Q: What does r²SCAN+D3(BJ) give for orthorhombic ordered HfSTe₀.₅Se₀.₅ in Pmc2₁ (remark: doubtful)?
A: The cell volume per atom is 25.7 Å³/atom.

Task: estimate the DFT (r2SCAN) result for La2Y3LuO9 in P3m1.
Answer: cell volume per atom 14.4 Å³/atom

Task: estimate the MEAM (force field) result for rhombohedral Pt₃Cu₄ in R3m.
Answer: cell volume per atom 13.5 Å³/atom

Task: estimate the MACE-MPA-0 (machine-learned potential) result for orthorhombic Zn₂CuGaSe₄ in Amm2.
Answer: cell volume per atom 23.3 Å³/atom

Task: estimate the MACE-MPA-0 (machine-learned potential) result for tetragonal ScCd₂TaO₆ in P4/mmm.
Answer: cell volume per atom 13.2 Å³/atom

Q: What does DFT (PBEsol) give for trigonal Cs₂NaCrI₆ in P-3m1?
A: The cell volume per atom is 41.5 Å³/atom.

Task: estimate the hybrid DFT (HSE06) result for tetragonal Pb₂AlBiO₆ in I4/m.
Answer: cell volume per atom 12.7 Å³/atom

Q: What does MACE-MPA-0+D3(BJ) (machine-learned potential) give for orthorhombic C₃H₅N₃O₈ in Cmc2₁ (external pressure of 4 GPa)?
A: The cell volume per atom is 9.2 Å³/atom.
Measurements on C3H5N3O8 (Cmc21) at ambient pressure find a volume of 10.48 Å³/atom (293 K, diffraction).

Task: estimate the DFT (r2SCAN) result for rhombohedral Sr₂AsI in R-3m.
Answer: cell volume per atom 36.2 Å³/atom

Q: What does DFT (r2SCAN) give for monoclinic K₂Cu₃Br₅ in C2/m?
A: The cell volume per atom is 25.6 Å³/atom.

Q: What does CHGNet 0.3.0+D3(BJ) (machine-learned potential) give for monoclinic CO₂ in P2₁/c?
A: The cell volume per atom is 8.7 Å³/atom.
As measured, CO2 (Pa-3) has a volume of 14.82 Å³/atom (150 K, diffraction).

Q: What does MACE-MPA-0 (machine-learned potential) give for triclinic MgZn₃Hg₂S₆ in P1?
A: The cell volume per atom is 22.7 Å³/atom.

Task: estimate the DFT (LDA) result for orthorhombic Cd₂SnCuO₄ in Imm2 (remark: doubtful: it relaxed to a cell whose proportions differ from the given one's by over 8%).
Answer: cell volume per atom 13.3 Å³/atom

Task: estimate the PET-OMAD-S (machine-learned potential) result for cubic SrPt₄Sn in F-43m.
Answer: cell volume per atom 18.6 Å³/atom

Q: What does vdW-DF3-opt1 give for orthorhombic ordered TaPdGe₀.₅Si₀.₅ in Pmc2₁?
A: The cell volume per atom is 15.3 Å³/atom.

Task: estimate the optPBE-vdW result for orthorhombic ScSCl in Pmmn.
Answer: cell volume per atom 23.7 Å³/atom

Task: estimate the DFT (PBEsol) result for hexagonal Co₃Si in P6₃/mmc.
Answer: cell volume per atom 10.1 Å³/atom

Q: What does SevenNet-l3i5 (machine-learned potential) give for TiFe5Co3 in Imm2?
A: The cell volume per atom is 11.7 Å³/atom.

Task: estimate the PET-OMat-S (machine-learned potential) result for tetragonal V₈Zn in I4/mmm.
Answer: cell volume per atom 13.6 Å³/atom

Task: estimate the rVV10 result for monoclinic C₅H₄F₂OS₂ in C2/c ((100) in-plane biaxial strain of +0.5%).
Answer: cell volume per atom 12.7 Å³/atom

Task: estimate the r²SCAN+rVV10 result for tetragonal Pd₃InSn₂ in P4mm.
Answer: cell volume per atom 18.7 Å³/atom

Q: What does DFT (PBEsol) give for orthorhombic Pb₂HgSnS₄ in Pmm2?
A: The cell volume per atom is 23.8 Å³/atom.

Q: What does rev-vdW-DF2 give for orthorhombic InGaS₃ in Cmc2₁ ((010) in-plane biaxial strain of +1.2%)?
A: The cell volume per atom is 22.8 Å³/atom.

Q: What does rMS-RPBEl give for Ba2PdSe in R-3m?
A: The cell volume per atom is 36.9 Å³/atom.